Simulation summary

trigonal WSeTe (P-3m1, trigonal) | PBE (remark: doubtful: it includes the strain energy of another functional's geometry) | formation enthalpy: -0.28 eV atom⁻¹
tetragonal CuSn5O6 (P4mm, tetragonal) | LDA (remark: doubtful: it includes the strain energy of another functional's geometry) | formation enthalpy: -1.37 eV atom⁻¹
trigonal In2GaPSb2 (P3m1, trigonal) | PBE | formation enthalpy: -0.14 eV atom⁻¹
rhombohedral Pt3Zn3Al2 (R3m, rhombohedral) | PW91 (remark: doubtful: it includes the strain energy of another functional's geometry) | formation enthalpy: -0.48 eV atom⁻¹
W3TiSi5 (Cm) | optB88-vdW | formation enthalpy: -0.12 eV atom⁻¹
MnZn3 (R-3m) | PET-OMat-S (machine-learned potential) (remark: not the ground state) | formation enthalpy: 0.07 eV atom⁻¹
BaSrTi2Se6 (P4/mmm) | PBE | formation enthalpy: -1.35 eV atom⁻¹
trigonal In4Te2SeS (P3m1, trigonal) | PBE+D3(BJ) | formation enthalpy: -0.37 eV atom⁻¹
In2GaAl3P6 (Cm) | PBE | formation enthalpy: -0.45 eV atom⁻¹
hexagonal ZnTe (P6_422, hexagonal) | PET-OMat-S (machine-learned potential) | formation enthalpy: -0.34 eV atom⁻¹; vs experimental value: ZnTe (F-43m): formation enthalpy = -119.2 kJ/mol (experimental value from handbooks)
monoclinic Pb3Zr2SnO9 (Pm, monoclinic) | MACE-MPA-0 (machine-learned potential) | formation enthalpy: -2.24 eV atom⁻¹
monoclinic CuBO2 (P2_1/c, monoclinic) | r²SCAN | formation enthalpy: -1.69 eV atom⁻¹
Si2GeO6 (C2) | PBE | formation enthalpy: -2.37 eV atom⁻¹
hexagonal TiSiC2 (P6_3mc, hexagonal) | PBE | formation enthalpy: -0.14 eV atom⁻¹
rhombohedral Al3InO6 (R3, rhombohedral) | PBEsol (remark: doubtful: it includes the strain energy of another functional's geometry) | formation enthalpy: -2.66 eV atom⁻¹
tetragonal BaSr2Ge3O9 (P4/mmm, tetragonal) | r²SCAN | formation enthalpy: -2.44 eV atom⁻¹
trigonal Mo2S3Te (P3m1, trigonal) | PBEsol (remark: doubtful: it includes the strain energy of another functional's geometry) | formation enthalpy: -0.74 eV atom⁻¹
trigonal MgZn2O3 (P3m1, trigonal) | MACE-MPA-0 (machine-learned potential) | formation enthalpy: -1.96 eV atom⁻¹
HgSnS2 (P-6m2) | r²SCAN+rVV10 (remark: doubtful: it includes the strain energy of another functional's geometry) | formation enthalpy: -0.15 eV atom⁻¹
alpha-BeSO4 | r²SCAN | formation enthalpy: -1.99 eV atom⁻¹; vs experimental value: formation enthalpy = -288.05 kcal/mol (α, 298 K)
rhombohedral HfNbCSi (R3m, rhombohedral) | PET-OMAD-S (machine-learned potential) | formation enthalpy: -0.67 eV atom⁻¹
orthorhombic TiTa2NbO8 (Cmm2, orthorhombic) | LAK (remark: doubtful: it includes the strain energy of another functional's geometry) | formation enthalpy: -3.08 eV atom⁻¹
tetragonal Cs2HgBiCl6 (P4/mmm, tetragonal) | MACE-MPA-0 (machine-learned potential) | formation enthalpy: -1.41 eV atom⁻¹
trigonal Al3PAsSb (P3m1, trigonal) | PBE | formation enthalpy: -0.37 eV atom⁻¹
orthorhombic Pb2HfTiO6 (Amm2, orthorhombic) | MACE-MPA-0 (machine-learned potential) | formation enthalpy: -2.60 eV atom⁻¹
rhombohedral EuAgO2 (R-3m, rhombohedral) | r²SCAN (remark: doubtful: it includes the strain energy of another functional's geometry) | formation enthalpy: -2.10 eV atom⁻¹
tetragonal Cu2ZnSiSe4 (I-4, tetragonal) | PBEsol | formation enthalpy: -0.39 eV atom⁻¹
hexagonal MgCuO2 (P-6m2, hexagonal) | MACE-MPA-0 (machine-learned potential) | formation enthalpy: -1.68 eV atom⁻¹
HgZnS2 (P3m1) | LDA | formation enthalpy: -0.57 eV atom⁻¹
trigonal ZrSiGe2 (P3m1, trigonal) | PBEsol | formation enthalpy: 0.21 eV atom⁻¹
Mg2ZrTiO6 (I4mm) | MACE-MPA-0 (machine-learned potential) | formation enthalpy: -2.90 eV atom⁻¹
orthorhombic NbW (Cmme, orthorhombic) | MACE-MPA-0 (machine-learned potential) | formation enthalpy: -0.04 eV atom⁻¹